Simulation summary

We ran SG4 on a neutral vacancy on the W sublattice (v_W) (site 4 of 4) in W4VCN4 in #156 (vs. pure elements, 40 atoms/cell) (remark: doubtful: it includes the strain energy of another functional's geometry) and found that its defect formation energy is -0.46 eV.
When ordered Zr0.5Ti1.5Mn in #123 is calculated with HISS, the average volume per atom is 15.5 Å3/atom.
When neutral interstitial Si (Si_i) in Rh6SrGe3Si in #187 (vs. pure elements, 33 atoms/cell) is calculated with HSE (remark: doubtful: it includes the strain energy of another functional's geometry), the defect formation energy is 1.87 eV.
When a Se-on-B substitution (Se_B) in AlB2-type manganese diboride (1 out of 16) is calculated with PBEsol+DMFT, the max. long-lived d moment (PM state) is 2.491 Bohr magnetons and the maximum equal-time d-shell moment is 2.985 Bohr magnetons.
When ordered Cu2Zn0.5Cd0.5AlTe4 in #38 is calculated with r²SCAN, the average volume per atom is 27.8 Å3/atom.
We ran SevenNet-l3i5 (machine-learned potential) on IrPTe in #14 and found that its B_0 is 136 GPa.
When the (11-20) TlPbCsCl6 surface in #149 (7.2 Å thick layer) is calculated with HSE, the CBM depth below vacuum is 4.15 eV.
When MgCaGe4O10 in #26 is calculated with r²SCAN, the ΔE_f is -2.22 eV/atom.
We ran MEAM (force field) on the (1 1 0) Co4Mn surface in #87 (3.9 Å thick layer) and found that its surface energy per unit area is 1.92 J/m2.
We ran HSE on the (1 1 0) CuSbTe surface in #62 (8.2 Å thick layer) and found that its calculated minimum direct band gap is 1.250 eV.
We ran r²SCAN on the (1 1 0) zinc-blende aluminum arsenide surface (8.0 Å thick layer) and found that its mean nearest-neighbour (NN) spacing is 2.429 Å, its extent of the slab's atomic coordinates along the surface normal is 6.476 Å and its shortest interatomic distance is 2.419 Å.
When a Re-on-vanadium substitution (Re_V) in L12 Co3V (1 out of 8) is calculated with optPBE-vdW, the density of electronic states g(E) within roughly 0.4 eV on either side of the Fermi level is 0.961 states/eV per atom.
When ScAsTe in #62 is calculated with r²SCAN (remark: doubtful: the gap is so narrow that the bands may be inverted), the m_e* is 0.19 m_0.
When a N-on-O substitution (N_O) (next to 1 Cd and 5 Mg) in ordered Mg0.75Cd0.25O in #65 (1 out of 16) is calculated with HSE, the substitution energy E_sub is 5.56 eV.
When a Ga-on-Mn substitution (Ga_Mn) in Co2MnGe in #225 (1 out of 8) is calculated with GGA-PBEsol (remark: doubtful: the average over energy may be far from the value at the Fermi level itself, and can even change the other way), the spin polarization near the Fermi level is 55.99 %.
We ran r²SCAN on Ba3Sr2CaPd3Ag3 in C2 and found that its ρ_calc is 5.754 g/cm3, its mean nearest-neighbour (NN) spacing is 3.048 Å, its cell length a is 10.43 Å, its lattice parameter b is 11.75 Å, its unit-cell parameter c is 6.455 Å and its lattice parameter β (conventional cell) is 112.0 deg.
When the (1 0 1) Mn4CrNb5 surface in #123 (11.9 Å thick layer) is calculated with GGA-PBEsol, the net magnetization is 0.34 Bohr magnetons per atom.
We ran HSE on the (1 1 0) Al2CuCo surface in #225 (4.1 Å thick layer) (remark: doubtful) and found that its work function φ is 4.61 eV.
We ran DFT-LDA on the (11-20) InAg3Au surface in #160 (5.9 Å thick layer) and found that its work function φ is 4.47 eV.
When Zr2Si in I4/mmm is calculated with r²SCAN, the average volume per atom is 19.5 Å3/atom. As measured, Zr2Si (I4/mcm) has a volume of 19.39 Å³/atom (diffraction).
When Zn3CuSc3Si2 in #189 is calculated with r2SCAN+D3(BJ), the average volume per atom is 15.8 Å3/atom.
We ran r2SCAN+D3(BJ)-ATM on the (11-20) surface of CaHfO3 in R-3 (8.3 Å film) and found that its calculated minimum direct band gap is 4.417 eV.
When the (1 0 0) PdLa3Ge3 surface in #44 (10.6 Å thick layer) is calculated with r2SCAN+D3(BJ)-ATM, the work function φ is 2.94 eV.
When a (101) surface slab of Ga2Co4Mn2C (roughly 8 angstroms thick, using the ordered phase's crystallographic axes, outermost cobalt atoms replaced by rhodium) is calculated with HSE, the density of electronic states g(E) within roughly 0.2 eV on either side of the Fermi level is 0.247 states/eV per atom, the spin polarization near the Fermi level is 1.84 % and the max. atomic spin moment m_s is 3.627 Bohr magnetons.